First-principles data

With DFT-PBEsol, we obtain for Al3VZr2 in R-3m (remark: without LO-TO splitting) a highest phonon wavenumber at q = 0 (without LO–TO splitting) of 466 cm-1.

With DFT-PBEsol, we obtain for Zn3Cd3MgS7 in R3m (remark: without LO-TO splitting) a highest phonon wavenumber at q = 0 (without LO–TO splitting) of 390 cm-1.

With PET-OMAD-S (machine-learned potential), we obtain for GeSi5 in P3m1 (remark: without LO-TO splitting) a highest phonon wavenumber at q = 0 (without LO–TO splitting) of 494 cm-1.

With SevenNet-0 (machine-learned potential), we obtain for SnIn2Ni3 in P6/mmm (remark: without LO-TO splitting) a highest phonon wavenumber at q = 0 (without LO–TO splitting) of 223 cm-1.

With DFT (r2SCAN), we obtain for Ba5S4Se in C2/m (remark: without LO-TO splitting) a highest phonon wavenumber at q = 0 (without LO–TO splitting) of 214 cm-1.

With DFT (r2SCAN), we obtain for InPd in Pnma (remark: without LO-TO splitting) a highest phonon wavenumber at q = 0 (without LO–TO splitting) of 186 cm-1.

Calculations on GaIn2YN4 in P3m1 with PET-MAD-S 1.6 (machine-learned potential) (remark: without LO-TO splitting) yield a highest phonon wavenumber at q = 0 (without LO–TO splitting) of 659 cm-1.

With DFT (r2SCAN), we obtain for Ca3BAsO3 in P63/mmc (remark: without LO-TO splitting) a highest phonon wavenumber at q = 0 (without LO–TO splitting) of 1299 cm-1.

With hybrid DFT (HSE06), we obtain for AlBNP in Pmm2 ((010) biaxial strain, ε∥ = -3%, ε⊥ = 0) (remark: without LO-TO splitting) a highest phonon wavenumber at q = 0 (without LO–TO splitting) of 889 cm-1.

Calculations on Ni2HfSi3 in P-4m2 with SevenNet-l3i5 (machine-learned potential) (remark: without LO-TO splitting) yield a highest phonon wavenumber at q = 0 (without LO–TO splitting) of 379 cm-1.

With DFT-PBEsol, we obtain for SnHgCs2Te4 in I-42m (remark: without LO-TO splitting) a highest phonon wavenumber at q = 0 (without LO–TO splitting) of 184 cm-1.

Calculations on Pb3CdSe2Te2 in R3m (on the lattice of Hg3CdSe2Te2) with DFT-PBEsol (remark: without LO-TO splitting) yield a highest phonon wavenumber at q = 0 (without LO–TO splitting) of 167 cm-1.

Calculations on Al4GaN5 in I4/m with DFT-PBEsol (remark: without LO-TO splitting) yield a highest phonon wavenumber at q = 0 (without LO–TO splitting) of 685 cm-1.

With HISS, we obtain for WTi2 in I4/mmm (+1.5% isotropic strain within the (001) plane) (remark: without LO-TO splitting) a highest phonon wavenumber at q = 0 (without LO–TO splitting) of 317 cm-1.

Calculations on CsCaIrH6 in F-43m with PET-OMat-S+D3(BJ) (machine-learned potential) (remark: without LO-TO splitting) yield a highest phonon wavenumber at q = 0 (without LO–TO splitting) of 1991 cm-1.

Calculations on Cd5STe4 in R3m with PET-OMat-S (machine-learned potential) (remark: without LO-TO splitting) yield a highest phonon wavenumber at q = 0 (without LO–TO splitting) of 251 cm-1.

With DFT-PBEsol, we obtain for Al5CoY in P4/mmm (uniaxially strained by +1% along [100]) (remark: without LO-TO splitting) a highest phonon wavenumber at q = 0 (without LO–TO splitting) of 389 cm-1.

With hybrid DFT (HSE06), we obtain for CaMg2BN3 in P63/mmc (-1% isotropic strain within the (0001) plane) (remark: without LO-TO splitting) a highest phonon wavenumber at q = 0 (without LO–TO splitting) of 1835 cm-1.

Calculations on D023 InPd3 with PET-MAD-S 1.6 (machine-learned potential) (remark: without LO-TO splitting) yield a highest phonon wavenumber at q = 0 (without LO–TO splitting) of 196 cm-1.

In experiments on unstrained CdTiO3 (R-3), the highest zone-centre phonon is 694 cm⁻¹ (powder, Raman spectroscopy). Calculations on CdTiO3 (cadmium metatitanate) in R3c (keeping the MgTiO3 lattice) with DFT-PBEsol (remark: without LO-TO splitting) yield a highest phonon wavenumber at q = 0 (without LO–TO splitting) of 879 cm-1.

With DFT-PBEsol, we obtain for Ga2InP3 in Imm2 (remark: without LO-TO splitting) a highest phonon wavenumber at q = 0 (without LO–TO splitting) of 374 cm-1.

Calculations on AgTi2 in I4/mmm with DFT-PBEsol (remark: without LO-TO splitting) yield a highest phonon wavenumber at q = 0 (without LO–TO splitting) of 297 cm-1.

With PET-OMAD-S (machine-learned potential), we obtain for GeHgS2 in P-3m1 (remark: without LO-TO splitting) a highest phonon wavenumber at q = 0 (without LO–TO splitting) of 392 cm-1.

With SevenNet-l3i5 (machine-learned potential), we obtain for Cs2CuPbF6 in Fm-3m (on the lattice of Cs2AgPbF6) (remark: without LO-TO splitting) a highest phonon wavenumber at q = 0 (without LO–TO splitting) of 337 cm-1.